- CaZnAsN (space group P4/nmm, #129): DFT-PBEsol lowest optical-branch frequency at the BZ center (negative for an imaginary mode) -139.1 cm-1
- CuInAl4O8 (space group F-43m, #216): DFT-PBEsol bulk modulus 189 GPa
- rock-salt GaTe, uniaxial strain ε = -1% along [111]: HISS+SOC DOS within ~0.2 eV of E_F 0.377 states/eV per atom, average v_F 11.83 10⁵ m/s, strain energy E_s -0.344 meV atom⁻¹, longitudinal stress in uniaxial tension (+) or compression (−) 0.138 GPa
- TiSi (space group P4/mmm): DFT (LDA) cell volume per atom 13.7 Å3/atom
- Cs2PdF3Cl (space group Amm2): DFT-HSE06 (remark: without LO-TO splitting) ω_max(Γ) 502 cm-1
- MgSc2CSn (space group P4/mmm, #123): DFT-PBEsol cell volume per atom 17.7 Å3/atom
- Sn2PbSi (space group I-42d, #122): AM05 DOS within ~0.2 eV of E_F 0.078 states/eV per atom
- Si3GeS4Se4 (space group P1, #1): DFT-PBEsol cell volume per atom 24.1 Å3/atom
- CaPdAl6 (space group P4/mmm), -2.4% biaxial strain in the (001) plane: SG4 calculated energy band gap 0.00 eV
- HfNF (space group R-3m, #166): PET-MAD-S 1.6 (machine-learned potential) bulk modulus 196 GPa
- Pd4CuIn3 (space group P4/mmm, #123): PET-MAD-S 1.6 (machine-learned potential) (remark: without LO-TO splitting) ω_max(Γ) 178 cm-1
- BaSrIn2O6 (space group Fm-3m, #225): DFT-PBEsol aggregate shear-wave velocity V_S 2.834 km s⁻¹, θ_D^el 386.3 K
- Sc3InN4 (space group I4/mmm), +1% uniaxial strain along [001]: r2SCAN0 calculated energy band gap 2.56 eV
- KZrF5 (space group Immm), -1.5% biaxial strain in the (001) plane, other dimensions held: DFT (LDA) strain energy E_s 3.955 meV atom⁻¹, mean in-plane stress σ_∥ (positive = tensile) -2.402 GPa
- TiAl5 (space group P6322, #182): DFT-PBEsol heat of formation -0.19 eV/atom
- TaSi2 (space group P4/nmm, #129): mBEEF cell volume per atom 15.0 Å3/atom; vs experiment: TaSi2 (P6422): volume 14.47 Å³/atom (diffraction)
- ordered Zr0.5Ti0.5Te3 (space group Pm, #6): DFT (LDA) cell volume per atom 27.1 Å3/atom
- TiGeO4 (space group P-421m, #113): PET-OMAD-S (machine-learned potential) average lattice thermal conductivity at 300 K 7.398 W/(m K), lattice thermal conductivity perpendicular to the c axis at 300 K 8.097 W/(m K), lattice thermal conductivity in the c direction at 300 K 6.002 W/(m K), average lattice thermal conductivity of the isotopically pure crystal at 300 K 7.460 W/(m K)
- Zr2Ag3 (space group I4/mmm, #139): DFT-r2SCAN lowest optical-branch frequency at the BZ center (negative for an imaginary mode) 83.97 cm-1
- BaSr2TiSn2O9 (space group P3m1, #156): DFT-HSE06 cell volume per atom 13.0 Å3/atom
- TaAsO5 (space group P4/nmm, #129), uniaxial strain ε = -2.4% along [110]: DFT-PBEsol lowest optical-branch frequency at the BZ center (negative for an imaginary mode) -81.55 cm-1, ⟨ε_∞⟩ 4.357, static refractive index n(0) averaged over directions 2.087
- LaAu5 (space group F-43m, #216): DFT-r2SCAN λ 0.694, electron mean free path at 300 K 2.987 nm
- Ca3Ga2O6 (space group I4/mmm), at 6 GPa: MN12-SX calculated smallest direct gap 4.452 eV
- ordered InAs0.2Sb0.8 (space group Cm, #8): DFT-HSE06 (remark: doubtful: the gap is so narrow that the bands may be inverted) electron band mass 0.01 m0